Compound; Space group; System; observed; Functional; Result
inverse spinel zinc orthostannate; P4122; temperature: 600, bands: hse06, carriers: holes, doping: 19; -; phonons at Γ and the response to a field (r2SCAN+rVV10); "AMSET input static dielectric constant ε0 10.7; effective polar phonon frequency in energy units 66 meV"
ZrGa; I41/amd; -; -; r2SCAN with the coupling to phonons; r2SCAN electronic specific heat coefficient γ, including any spin-orbit correction 2.71 mJ/(mol K²)
Ga4GeS4; Pa-3; -; -; hybrid DFT (HSE06); calculated smallest valence-to-conduction band separation at the same k-point 2.87 eV
AgMg2InS4; Pmn21; -; -; G0W0 from r2SCAN; calculated direct–fundamental quasiparticle gap difference (G₀W₀, electron–hole interaction neglected) 0.00 eV
BaV2O6 (barium metavanadate); C222; -; -; hybrid DFT (HSE06); "calculated smallest valence-to-conduction band separation at the same k-point 4.40 eV; calculated Eg (with SOC) 4.34 eV"
A15 Ta3Sb (110) surface; -; -; -; DFT (r2SCAN); surface energy 2.1 J/m2
Rb2NaMnF6; I4/mmm; -; -; HSE06, on the structure from r2SCAN+U, of the electrons alone, at long wavelengths; "refractive index anisotropy (Δn) 0.033; refractive index 1.466"
Ag2BiO3; Pnn2; -; -; Boltzmann equation in r2SCAN; average frequency-normalised phonon linewidth at room temperature (Boltzmann transport, r2SCAN) 19.90 %
Sc2BiS; R-3m; -; -; linear response in r2SCAN; λep 0.50
CuIn3P2Te2; P-4m2; -; -; r2SCANh; formation energy from the elements -0.4 eV atom⁻¹
Sc2Ti2O7; C2/m; -; -; DFT (r2SCAN); "maximum phonon frequency ω_max at the Gamma point (no NAC) 886 cm-1; dS/dΩ of the strongest Raman line within 120–400 cm⁻¹ 171.7 10⁻⁹ per cm and steradian; fraction of the full spectrum's integrated Raman intensity due to the strongest line from 120 to 400 cm⁻¹ 16 %; total Raman efficiency S_tot in the 120–400 cm⁻¹ window without LO lines 574.0 10⁻⁹ per cm and steradian"
ilmenite-type zinc metagermanate; -; -; -; hybrid DFT (HSE06); "300 K lattice thermal conductivity (LTC) along a from the Peierls–Boltzmann equation using HSE06 10.17 W/mK; lattice contribution to the thermal conductivity along b at room temperature (Boltzmann transport, HSE06 hybrid functional) 10.17 W/mK; κL along c at room temperature (HSE06, phonon BTE) 6.38 W/mK; phonon mean-free-path at a normalised accumulated thermal conductivity of 0.5 at room temperature (Peierls–Boltzmann equation, HSE06) 37.5 nm; mean phonon thermal conductivity κph at room temperature for isotopically pure material (Boltzmann transport, HSE06) 9.05 W/mK; 4-phonon scattering normalised by total scattering for heat-transporting modes at room temperature (phonon Boltzmann equation, HSE06 hybrid DFT) 10.3 %"
CsGeTaSe3S2; P-1; non-spin-polarized; -; DFT (r2SCAN); volume per atom 30 Å3/atom
Sc4TiN5; I4/m; double counting: following, bands: r2scan, kelvin: 600, wavelength: 633; -; r2SCAN+DMFT at 600 K with no U on the anions; "calculated paramagnetic-state gap in the dynamical mean-field theory calculation of optical properties 0.0 eV; R(633 nm) from DMFT 14 %; DMFT absorption coefficient at 633 nm 6.4 per μm; conductivity spectral weight from 0 to 0.5 eV in DMFT, normalised to its band-theory value 103 %; α_sol (flat metal surface, DMFT) 60 %; daylight transmittance at a film thickness of 10 nm from dynamical mean-field theory 74.1 %"
ZnS (zinc sulfide); R3m; -; volume = 19.78 Å³/atom (diffraction); DFT (r2SCAN); volume per atom 20 Å3/atom
Ga5As3Se3; Pmm2; -; -; DFT (r2SCAN); magnetic moment per atom 0.0 μ_B/atom
FePO4·H2O; C2/c; -; -; r2SCAN+U; magnetic moment per atom 0.0 μ_B/atom
CdV2O6; Pbcn; -; -; derived from AMSET without the carriers' screening of phonons (r2SCAN's bands fitted to HSE06's, with spin-orbit coupling), and from the phonons' Boltzmann equation (r2SCAN); maximum n-type thermoelectric figure of merit at 900 K (κL scaled from 300 K) 0.0839
GeF2; P212121; -; formation enthalpy = -2.2745 eV/atom (298 K); r2SCAN+rVV10; formation energy from the elements -2.2 eV atom⁻¹
VN (vanadium nitride); Fm-3m; -; density = 6.1 g/cm³ (300 K); DFT (PBEsol); "calculated density 6.39 g/cm^3; decomposition energy ΔEd (compound minus competing phases) 210 meV atom⁻¹; N(EF) 0.82 per eV per atom"
Ho3IrB7; Cmcm; -; -; DFT (r2SCAN); "calculated density 10.00 g/cm^3; decomposition energy ΔEd (compound minus competing phases) 35 meV atom⁻¹; N(EF) 0.20 per eV per atom"
CuPO4; C2/c; -; -; r2SCAN+rVV10; "calculated density 3.67 g/cm^3; decomposition energy ΔEd (compound minus competing phases) 84 meV atom⁻¹; cohesive energy (E_coh) 4.77 eV atom⁻¹"
hexagonal Mn3Ge (30-31) surface; P63/mmc; -; -; DFT (r2SCAN); surface energy 1.3 J/m2
Ag4Zn3Al2; P-1; -; -; isotropic Eliashberg theory in r2SCAN; isotropic Eliashberg Tc (r2SCAN) 0.0 K
CaAl2O4 (monocalcium aluminate); P21/m; (101) slab; -; r2SCAN+rVV10; surface energy 1.4 J/m2
Ti6TlBi (221) surface; Pm-3; -; -; DFT (r2SCAN); surface energy 1.6 J/m2
ScNi6Ge4; R-3m; -; -; DFT (r2SCAN); volume per atom 13 Å3/atom
Er3InN; Pm-3m; -; -; DFT (PBEsol); formation energy from the elements -1.1 eV atom⁻¹
La2N2S; C2/c; -; -; DFT (r2SCAN); formation energy from the elements -1.8 eV atom⁻¹
CaAuBi; F-43m; -; -; Meep, on r2SCAN; "dense-line contrast of the mask 92.7 %; best focus (BF) difference between two pitches on the photomask 11.5 nm"
RbCaCl3 (rubidium calcium chloride); R-3c; -; -; hybrid DFT (HSE06); calculated band-gap energy 6.7 eV
PbCrO4; Pnma; -; PbCrO4 (P21/c): formation enthalpy = -930.9 kJ/mol (298.15 K); r2SCAN+rVV10; formation energy from the elements -1.8 eV atom⁻¹